Computed values

compound, symmetry, case, measured, method, remark, result
MgZnO2, Pmc21, "(010) surface, 16.8 Å film", -, revPBE+D3(BJ), doubtful: it includes the strain energy of another functional's geometry, surface energy 1.75 J/m²
lutetium tantalate, Cmmm, -, -, HSE06@PBE, -, calculated band gap 4.62 eV
B2 nickel monoaluminide(110), Pm-3m, 6.1 Å film, -, DFT-LDA, -, density of states within about 0.2 eV of the Fermi level 0.532 states/eV per atom
zinc-blende SiGe, F-43m, "(110) surface, 3.9 Å film, hydrogen-capped", "Si0.5Ge0.5 (alloy, amorphous): optical gap 1.45 eV (film, hydrogenated a-Si,Ge:H, about 50 at.% Ge, glow discharge, Tauc plot)", WC, -, calculated band gap 2.20 eV
body-centered cubic molybdenum, -, "Ta_{Mo} defect, 1 in 32", -, PET-MAD-S 1.6 (machine-learned potential), -, substitution energy -0.50 eV
ordered Sn0.5Ge0.25Si0.25, P3m1, -, -, SevenNet-l3i5 (machine-learned potential), -, elastic constant C44 18.59 GPa
ordered Sn0.5Ge0.5Bi2Se4, Cm, -, -, MACE-MPA-0+D3(BJ) (machine-learned potential), without LO-TO splitting, highest zone-center phonon frequency 197 cm⁻¹
SrCaOsH6, F-43m, -, -, r2SCAN+SOC, doubtful, hole mass (harmonic mean over directions) 7.508 m_e
Sn2AsBr, Pmn21, "sheet, 1 layer", -, rev-vdW-DF2, -, cleavage energy 0.30 J/m²
cubic nickel diarsenide, -, -, volume 16.01 Å³/atom (diffraction), r2SCAN meta-GGA, -, volume 15.8 Å³ per atom
NiPtV(001), C2/c, 4.3 Å film, -, AM05, -, density of states within about 0.2 eV of the Fermi level 0.906 states/eV per atom
C3Si5, -, nanosheet, -, DFT (PBE), -, electron affinity 3.60 eV